* AgInO2 in P4/mmm: r2SCAN meta-GGA (remark: doubtful) electronic DOS in a window of about ±0.2 eV centered on the Fermi energy 0.191 states/eV per atom
* Cs4As3Cl3 in Cm, ε_biax = +2% in the (001) plane: r2SCAN meta-GGA first-shell Cl bond distance (max.) 3.683 angstrom
* NiAs-type MnSe in P63/mmc, +2% biaxial strain in the (0001) plane, other dimensions held: DFT (PBE) mean distance to the closest neighbouring atom 2.708 angstrom, smallest first-neighbour distance of manganese 2.708 angstrom, first-shell Mn bond distance (max.) 2.708 angstrom
* Al4HfZrC5 in R3m, ε_biax = +2.4% in the (0001) plane: vdW-DF2 electronic DOS in a window of about ±0.4 eV centered on the Fermi energy 0.153 states/eV per atom
* IrRh2Co3 in Cm: DFT (PBEsol) net spin moment 0.93 Bohr magnetons per atom
* Na2H4NiSe2O10 in P-1, -2% biaxial strain in the (100) plane: DFT (PBE) cell parameter a 5.641 angstrom, unit-cell parameter b 5.888 angstrom, cell parameter along the c axis 7.179 angstrom, ρ 3.411 g cm⁻³, mean distance to the closest neighbouring atom 1.551 angstrom, smallest first-neighbour distance of selenium 1.650 angstrom; vs measured: Na2H4NiSe2O10 (P-1): a = 5.912, b = 7.182, c = 5.511 Å (structure determination, on the paper's own axes)
* HfS2 in P63mc: PBE+D3(BJ) (remark: doubtful) cell parameter along the c axis 11.65 angstrom
* Sc4AlN5 in C2/m: DFT (PBE) G_VRH 147.6 GPa, Young's modulus E in the Hill approximation 356.3 GPa, Poisson's ratio (Hill) 0.207, polycrystalline P-wave velocity 9.765 km s⁻¹, polycrystalline shear wave velocity 5.934 km s⁻¹